[DFT-r2SCAN] C14 ScMn2 (P63/mmc) (remark: in its own antiferromagnetic order): net magnetic moment μ = 0.00 μB/atom
[LAK] NaCl-type CsF: aggregate shear modulus = 11.5 GPa, aggregate Young's modulus = 30.6 GPa, ν_iso = 0.334, elastic constant C11 = 61.3 GPa, elastic constant C12 = 15.5 GPa, elastic constant C13 = 15.5 GPa; vs experiment: shear modulus = 9.61 GPa (NaCl structure, polycrystal, 298 K, Voigt-Reuss-Hill average of single-crystal constants, from single-crystal elastic constants), Young's modulus = 25.41 GPa (NaCl structure, polycrystal, 298 K, Voigt-Reuss-Hill average of single-crystal constants, from single-crystal elastic constants), Poisson's ratio = 0.318 (Voigt-Reuss-Hill average of Haussühl's measured elastic constants), C11 = 44.06 GPa (NaCl structure, single crystal, 298 K, adiabatic, ultrasonic), C12 = 13.8 GPa (NaCl structure, single crystal, 298 K, adiabatic, ultrasonic)
[BLYP] tetragonal HfAg (P4/nmm): volume per atom = 20.6 Å³/atom
[optB88-vdW] zinc-blende AlAs: elastic constant C33 = 106 GPa, elastic constant C44 = 53.8 GPa, elastic constant C66 = 53.8 GPa; vs experiment: C44 = 57.2 GPa (zinc blende, 300 K)
[revPBE] szomolnokite (FeSO4·H2O) (C2/c): volume per atom = 11.2 Å³/atom; vs experiment: volume = 10.12 Å³/atom (193 K, diffraction)
[vdW-DF3-opt2] NaCl-type NaH: calculated energy band gap = 3.83 eV
[r2SCAN-L] Ag2Nb(S2)(P2S6) (Pnma): unit-cell parameter a = 12.396 angstrom, unit-cell parameter b = 26.705 angstrom, length of lattice vector c = 6.816 angstrom; vs experiment: a = 12.219, b = 26.372, c = 6.752 Å (diffraction, on the paper's own axes)
[HSEsol] B1 YS: volume per atom = 20.3 Å³/atom; vs experiment: volume = 20.65 Å³/atom (diffraction)
[G0W0 from r2SCAN] orthorhombic BaZnOS (Cmcm), at the r2SCAN geometry: calculated energy band gap = 4.02 eV; vs experiment: band gap = 3.9 eV (powder, diffuse reflectance)
[r2SCAN+rVV10] orthorhombic Eu3In2P4 (Pnnm): calculated energy band gap = 0.00 eV; vs experiment: band gap = 0.5 eV (approximate, from Eg/2kT fit over 130-300 K, resistivity vs temperature)
[revPBE] ZnCr2Se4 (Fd-3m): unit-cell parameter a = 10.682 angstrom; vs experiment: a = 10.486 Å (cubic spinel, 50 K, synchrotron X-ray powder diffraction)
[r2SCAN+D4] γ-CuBr: aggregate shear modulus = 11.0 GPa, aggregate Young's modulus = 30.7 GPa, ν_iso = 0.402, elastic constant C11 = 60.0 GPa, elastic constant C12 = 48.1 GPa, elastic constant C13 = 48.1 GPa; vs experiment: C11 = 43.5 GPa, C12 = 34.9 GPa
[r2SCAN+rVV10] body-centered cubic Nb: longitudinal wave velocity vl = 4.98 km s⁻¹, vT = 1.73 km s⁻¹, Debye characteristic temperature = 214 K; vs experiment: longitudinal speed of sound = 5068 m/s (293 K), transverse speed of sound = 2.1 km/s (polycrystal, 293 K), Debye temperature = 276 K (calorimetric, limit T to 0 K)
[vdW-DF3-opt2] monoclinic CrP4 (C2/c): formation energy = -0.33 eV/atom
[HSEsol] FeSi-type OsSi (P213): calculated energy band gap = 1.12 eV; vs experiment: band gap = 0.34 eV (direct)
[r2SCAN+rVV10] herzenbergite (SnS): electronic contribution to the dielectric constant = 12.4; vs experiment: electronic permittivity = 14 (single crystal, along c, 300 K, oscillator fit to polarised far-infrared reflectivity)
[vdW-DF-cx] C16 Zr2Ni (I4/mcm): formation energy = -0.36 eV/atom; vs experiment: formation enthalpy = -112 kJ/mol (powder, calorimetry)
[MS2] rhombohedral TlBiS2 (R-3m): formation energy = -0.41 eV/atom
[r2SCAN+D3] monoclinic Pb2Nb2O3(SeO3)4 (C2/c): unit-cell parameter a = 26.584 angstrom, unit-cell parameter b = 6.996 angstrom, length of lattice vector c = 7.663 angstrom, unit cell parameter beta = 94.30 °
[r2SCAN+D3] rhombohedral GaF3: formation energy = -2.92 eV/atom; vs experiment: formation enthalpy = -1160 kJ/mol (298 K, thermochemical tables)
[PBE0] diamond-cubic Ge (Fd-3m), on the r2SCAN structure: calculated smallest valence-to-conduction band separation at the same k-point = 1.32 eV
[MS2] rhombohedral MnPSe3 (R-3): volume per atom = 24.9 Å³/atom
[vdW-DF2] hexagonal LaBr3: unit-cell parameter a = 8.239 angstrom, length of lattice vector c = 4.635 angstrom; vs experiment: a = 7.971, c = 4.522 Å
[revPBE] orthorhombic YNiC2 (Amm2): longitudinal wave velocity vl = 6.87 km s⁻¹, vT = 4.00 km s⁻¹, Debye characteristic temperature = 565 K; vs experiment: YNiC2 (Cm): Debye temperature = 582 K (calorimetric, relaxation calorimetry)